r²SCAN predicts that a (001)-oriented surface of calcium diiodide (space group Pnnm, #58) (thickness t = 6.8 Å) has a valence band maximum below the vacuum level of 6.1 eV. r2SCAN+D4 gives P at the O position (P_O) (next to 1 Mg and 3 Zn) in ordered Mg0.25Zn0.75O (space group Pmm2, #25) (substituted fraction x = 1/16) a total magnetic moment per cell of 1 μB and a largest atomic spin magnetic moment of 0.318 μB. optB88-vdW predicts that the (10-10) surface of TiPdGe (space group P-62m) (13.2 Å film) has a density of states N(E) averaged over approximately EF ± 0.2 eV of 0.542 states/eV per atom. LDA predicts that a (11-20)-oriented surface of ordered Ta0.5Nb0.5C (space group P-6m2, #187) (thickness t = 9.2 Å) has a surface energy per unit area of 2.7 J/m^2. PBE+D3(BJ) predicts that a (11-20)-oriented surface of barium silicide (space group P6/mmm, #191) (thickness t = 4.1 Å) (remark: doubtful: it includes the strain energy of another functional's geometry) has a surface energy per unit area of 0.7 J/m^2. PBEsol gives Mg6P3Br2Cl (space group R32) a bulk elastic modulus of 48 GPa. PBE gives CrMoN2 (space group P6_3/mmc, #194) (remark: doubtful) a unit cell dimension a of 2.769 angstrom, a lattice parameter c of 10.96 angstrom, a mass per unit volume of 8.029 g/cc, a mean nearest-neighbour (NN) spacing of 2.071 angstrom and a closest atom–atom distance of 2.035 angstrom. WC gives TiPdSi2 (space group Pmc2_1, #26) (remark: doubtful: it includes the strain energy of another functional's geometry) a ΔEf of -0.5 eV per atom. r²SCAN gives O substituting for N (next to 6 Nb) in TaNb2N3 (space group P-6m2) (16.7% O) (remark: doubtful) a density of states N(E) averaged over approximately EF ± 0.4 eV of 0.226 states/eV per atom. SevenNet-l3i5 (machine-learned potential) predicts that Ge at the Sb position (Ge_Sb) in silver metaantimonate (space group Fd-3m, #227) (substituted fraction x = 1/8) has a substitution energy E_sub of 0.4 eV. MACE-MPA-0 (machine-learned potential) predicts that ordered PdTe1.25S0.75 (space group R3, #146) has a ΔEf of -0.2 eV per atom. LDA predicts that In at the Sn position (In_Sn) in cadmium tin diphosphide (space group R3m, #160) (substituted fraction x = 1/7) has a density of states N(E) averaged over approximately EF ± 0.4 eV of 0.172 states/eV per atom. PBEsol gives B6N3AsP2 (space group Cm, #8) a density of states N(E) averaged over approximately EF ± 0.4 eV of 0.042 states/eV per atom. SCAN gives La at the Ba position (La_Ba) in cotunnite-type barium dihydride (substituted fraction x = 1/8) (remark: doubtful) a total magnetic moment per cell of 0.375 μB and a largest atomic spin magnetic moment of 0.028 μB. r²SCAN gives a (110)-oriented surface of TiRu2Cu (space group P4/mmm, #123) (thickness t = 4.3 Å) a work function φ of 4.1 eV. RPBE predicts that a (010)-oriented surface of PtPdGeSi (space group P2_1/m, #11) (thickness t = 5.4 Å) has a density of states N(E) averaged over approximately EF ± 0.2 eV of 0.476 states/eV per atom. Experimentally, Co (Fm-3m) has a volume of 11.13 Å³/atom (diffraction). EAM (force field) gives cobalt metal (space group Fd-3m, #227) a mean atomic volume of 12 Å3/atom. r²SCAN predicts that a (11-20)-oriented surface of HfNbW2C3 (space group R3m, #160) (thickness t = 6.3 Å) has a density of states N(E) averaged over approximately EF ± 0.2 eV of 0.511 states/eV per atom. PBEsol gives F at the O position (F_O) in Y2CO (space group R-3m, #166) (substituted fraction x = 1/7) (remark: doubtful: the average over energy may be far from the value at the Fermi level itself, and can even change the other way) a density of states N(E) averaged over approximately EF ± 0.4 eV of 0.111 states/eV per atom. MACE-MPA-0 (machine-learned potential) gives Sc3CuS3Se2 (space group P-62m) a ΔEf of -1.2 eV per atom. SevenNet-0 (machine-learned potential) gives the (001) surface of MgHg2 (space group I4/mmm) (8.8 Å film) a surface energy per unit area of 0.3 J/m^2. PBEsol predicts that Nb at the Zr position (Nb_Zr) in ZrMo2 (space group I4_1/amd, #141) (1-in-8 doping, with -0.8% equibiaxial strain parallel to (001)) has a unit cell dimension a of 5.282 angstrom, a lattice parameter c of 7.568 angstrom, a mean distance between the dopant and its 16 nearest neighbours of 3.132 angstrom and a relative variation of the volume per atom of -0.472 %. r2SCAN+D3(BJ) gives NbW3Se2S6 (space group Pm, #6) a calculated electronic band gap of 0.0 eV. PBE predicts that a neutral O vacancy (V_O) (site 1 of 4) in LaYNb2O8 (space group C2, #5) (24-atom simulation cell) has a largest host-atom relaxation distance of 0.148 angstrom. MACE-MPA-0+D3(BJ) (machine-learned potential) gives Ga3P2Sb (space group Imm2, #44) a ΔEf of -0.3 eV per atom. r²SCAN gives a 2D form of MnP2SnSeS5 (remark: doubtful: it includes the strain energy of another functional's geometry) an enthalpy of mixing from the two-dimensional end members MnP2SnS6 and MnP2SnSe6 of the same structure type of 0.392 meV per atom. PBE predicts that Y2Sc3In3N8 (space group Pmm2) (remark: doubtful) has a static dielectric constant κ of 63. PBEsol predicts that a neutral H vacancy in LiH (space group Fm-3m) (54-atom cell) has a total magnetic moment per cell of 1 μB and a largest atomic spin magnetic moment of 0.015 μB. MACE-MPA-0 (machine-learned potential) gives CdHg4ZnSe6 (space group Cm, #8) a mean atomic volume of 30 Å3/atom. PBE gives NaAgCo2O4 (space group C2/m) (remark: doubtful) a conduction-band effective mass of 0.73 m0. PBE predicts that As at the C position (As_C) in Si2CGe (space group P3m1, #156) (substituted fraction x = 1/9) has a density of states N(E) averaged over approximately EF ± 0.4 eV of 0.220 states/eV per atom. Experimentally, undoped SnS1.25Se0.75 (alloy, P-3m1) has an optical gap of 1.71 eV (300 K, piezoreflectance). HSE06 predicts that neutral S on the Sn site (S_Sn) (next to 3 S and 3 Se) in ordered SnS1.25Se0.75 (space group R3m, #160) (24-atom simulation cell) has a calculated widest DOS gap near the Fermi level EF of 1.468 eV and a calculated energy gap between occupied and unoccupied states of 1.468 eV.